Computed values

BiSbP2Te6 (space group Cm) | vdW-DF3-opt1 | calculated band gap 0.00 eV
Zn$_{2}$MnSrBaAs$_{2}$O$_{2}$ (space group I4mm, No. 107), +0.5% biaxial strain in the (001) plane | GGA-PBEsol | calculated band gap 0.00 eV
FeNb$_{2}$Ga$_{2}$ (space group P4/mbm) | rSCAN | calculated band gap 0.00 eV
C$_{10}$H$_{8}$Br$_{2}$Cl$_{2}$Bi$_{2}$Pt (space group P-1) | N12-SX | calculated band gap 0.46 eV
Sc$_{2}$In$_{3}$YN$_{6}$ (space group P3m1) | HSE06 | calculated band gap 2.37 eV
Mo3VS8 (space group P-6m2) | LDA | calculated band gap 0.00 eV
FeCo$_{2}$PtN (space group P4/mmm) | HSE12s | calculated band gap 0.00 eV
Ca$_{4}$SeTe$_{3}$ (space group Cmmm) | vdW-DF-cx | calculated band gap 1.41 eV
L12 FePd$_{3}$, uniaxial strain ε = -2.4% along [110] | PBEsol+SOC | calculated band gap 0.00 eV [experiment: unstrained FePd3 (Pm-3m): band gap = 0 eV (a metal, no gap)]
Cu$_{2}$GaFeO$_{4}$ (space group P-6m2), shear strain of +2.25% between the [1-100] and [0001] directions | HSE06 | calculated band gap 1.77 eV [experiment: CuGa0.5Fe0.5O2 (alloy, delafossite, R-3m): optical gap = 3.4 eV (film, direct)]
Ga$_{5}$NPAs$_{3}$ (space group Cm), at 6 GPa | HSE06 | calculated band gap 0.92 eV
Ir$_{4}$Mn (space group C2/m), at 4 GPa | vdW-DF-C09 | calculated band gap 0.00 eV
Fe$_{2}$PdMn$_{6}$ (space group C2/m) | r²SCAN (remark: not the ground state; doubtful) | calculated band gap 0.00 eV
BaSrCd$_{2}$Zn$_{2}$N$_{4}$ (space group Amm2) | GGA-PBEsol | calculated band gap 0.00 eV
AuCu3 (space group I4/mmm), +4.5% uniaxial strain along [001] | GGA-PBEsol | calculated band gap 0.00 eV [experiment: unstrained AuCu3 (phase not stated): band gap = 0 eV (metallic, no gap)]
InGa3P3As (space group R3m) | M05 | calculated band gap 1.89 eV
MgNi$_{2}$O$_{5}$ (space group Cmcm), magnetic moments reversed on every other (110) plane | HSE06 | calculated band gap 0.00 eV
CaOsN$_{3}$ (space group Cmcm) | LDA | calculated band gap 0.00 eV
UPdBi$_{2}$ (space group P4/nmm) | GGA-PBEsol | calculated band gap 0.00 eV
NaBiTi$_{2}$O$_{6}$ (space group C2/m) | ωB97X | calculated band gap 8.56 eV [experiment: Bi0.5Na0.5TiO3 (rhombohedral perovskite, R3c): band gap = 3.3 eV]
HfPtS$_{3}$Te (space group P3m1), uniaxial strain ε = +4.5% along [0001] | HSE12s | calculated band gap 0.86 eV
CuAg3Hg2Si2S8 (space group P1), at 0.5 GPa | M06-HF | calculated band gap 7.01 eV
Bi2RuScO6 (space group P4/mmm), on the lattice of Bi2RuFeO6 | mTASK | calculated band gap 0.00 eV
TeSe$_{3}$O$_{8}$ (space group Pm), uniaxial strain ε = +1% along [010] | rev-vdW-DF2 | calculated band gap 3.24 eV